First-principles data

HSE06 hybrid DFT run on ordered In0.5Ga0.5N (Pmn2_1) finished: calculated band gap = 1.39 eV; vs lab value: In0.5Ga0.5N (alloy, wurtzite, P63mc): band gap 1.75 eV (film, 295 K, optical absorption)
r2SCAN+rVV10 run on rutile molybdenum dioxide(001) surface (P4_2/mnm), d_slab = 6.7 Å finished: density of states within about 0.2 eV of the Fermi level = 0.204 states/eV per atom
revTPSS run on hafnium silicate (HfSiO4) (P-42_1m), (100) slab, d_slab = 4.5 Å finished: calculated smallest direct gap = 5.392 eV
r2SCAN meta-GGA run on HfZrTiN3 (P3m1), Sn substituting for Hf, 1 in 4 (remark: doubtful: it includes the strain energy of another functional's geometry) finished: substitution energy = 6.56 eV
DFT (PBEsol) run on In3PAs2(100) surface (I-4m2), d_slab = 8.5 Å finished: electron affinity = 4.06 eV
B3LYP run on TeO2 (P43212) finished: calculated widest gap near the Fermi level = 4.342 eV, calculated gap between filled and empty levels = 4.342 eV; vs lab value: optical gap 3.75 eV (α)
MACE-MPA-0+D3(BJ) (machine-learned potential) run on tetradymite-type Sb2SeTe2 (R-3m), two-dimensional (2D) nanosheet, number of layers: 1 finished: cleavage energy = 0.45 J/m2
SevenNet-l3i5 (machine-learned potential) run on CdHg4ZnSe3Te3 (Cm) finished: bulk modulus = 38 GPa
optB88-vdW run on ordered Hf0.5Zr0.5S2 (C2/m), two-dimensional (2D) nanosheet, number of layers: 1 finished: cleavage energy = 0.45 J/m2
vdW-DF-cx run on Mg2Be4P3N (Cm), (010) surface, 3.5 Å film finished: ionization energy = 5.34 eV
DFT (PBEsol) run on GeSi2C2Sn (Imm2) finished: density of states within about 0.2 eV of the Fermi level = 0.257 states/eV per atom
LAK run on WC-type tantalum nitride finished: calculated band gap = 0.00 eV; vs lab value: TaN (ε, hexagonal B35): band gap 0 eV (a metal, no gap)
r2SCAN meta-GGA run on alumina (Al2O3) (R-3) finished: lattice constant a = 4.800 Å, lattice constant c = 13.39 Å
DFT (PBEsol) run on ordered Zr0.5Ti0.5Si(100) surface (Pmn2_1), d_slab = 5.6 Å (remark: doubtful: it includes the strain energy of another functional's geometry) finished: surface energy = 2.13 J/m2
DFT-LDA run on Ni2MnFe(110) surface (P4/mmm), d_slab = 7.4 Å finished: work function = 4.41 eV
DFT (PBEsol) run on t-hafnium oxide, N incorporated on the O sublattice (N_O), 12.5% N-doped, under -2% (001) epitaxial strain finished: lattice constant a = 3.481 Å, lattice constant c = 5.208 Å, mean distance from the doped site to its 2 nearest neighbours = 2.107 Å, change in volume per atom = 0.537 %
MS2 run on ordered Hf0.75Zr0.25O2 (P-42m), neutral missing Hf atom (V_Hf) (site 2 of 2), calculated in a cell of 24 atoms finished: net spin moment of the cell = 4 μB, largest spin moment on one atom = 0.636 μB
DFT-LDA run on Na3AlGeSe (Cc), neutral missing Al atom (V_Al), calculated in a cell of 24 atoms (remark: doubtful) finished: net spin moment of the cell = 0.003 μB, largest spin moment on one atom = 0.001 μB
HSE06 hybrid DFT run on Cs2CdPbF6 (Fm-3m) finished: calculated widest gap near the Fermi level = 5.078 eV, calculated gap between filled and empty levels = 5.078 eV
DFT-LDA run on 24R-silicon carbide (R3m), In incorporated on the Si sublattice (In_Si) (site 6 of 8), 4.17% In substitution (remark: doubtful) finished: net spin moment of the cell = 0.119 μB, largest spin moment on one atom = 0.018 μB
GLLB-SC run on CdZnTe2 (P3m1) finished: calculated smallest direct gap = 1.240 eV
PET-MAD-S 1.6 (machine-learned potential) run on PbSiC2 (P3m1), Ge substituting for Si (site 3 of 3), 1 in 12 finished: substitution energy = 0.84 eV
DFT (PBEsol) run on bismuth bromide (BiBr3), two-dimensional (2D) nanosheet finished: ionization energy = 7.15 eV
DFT (PBEsol) run on MnFe6(100) surface (C2/m), d_slab = 13.3 Å (remark: doubtful: it includes the strain energy of another functional's geometry) finished: surface energy = 3.38 J/m2
LAK run on hübnerite (manganese tungstate), Nb incorporated on the W sublattice (Nb_W), site fraction 1/4 finished: net spin moment of the cell = 19 μB, largest spin moment on one atom = 4.305 μB
DFT (PBE) run on NiAs-type MnSb (P63/mmc), (10-10) surface, 7.1 Å film finished: net moment = 1.72 μB/atom
MACE-MPA-0 (machine-learned potential) run on MoCr2Si6 (C222), (001) surface, 19.3 Å film finished: surface energy = 1.69 J/m2
DFT (PBEsol) run on zinc tin arsenide (ZnSnAs2) (R3m), neutral As-on-Zn antisite (As_Zn), calculated in a cell of 28 atoms finished: density of states within about 0.4 eV of the Fermi level = 0.218 states/eV per atom
MACE-MPA-0 (machine-learned potential) run on Ga2InAlO6 (Cm) finished: volume = 11.6 Å³/atom
DFT (PBEsol) run on Zr3NbC4 (R-3m), neutral missing C atom (V_C) (next to 3 Nb and 3 Zr), calculated in a cell of 32 atoms finished: mean outward shift of the defect site's first shell of neighbours = 0.078 Å, largest shift of a host atom = 0.103 Å
HSE06 hybrid DFT run on tungsten disulfide (WS2), two-dimensional (2D) nanosheet finished: ionization energy = 6.07 eV
DFT (PBE) run on GaAl2P3(11-20) surface (P3m1), d_slab = 3.9 Å finished: ionization energy = 5.89 eV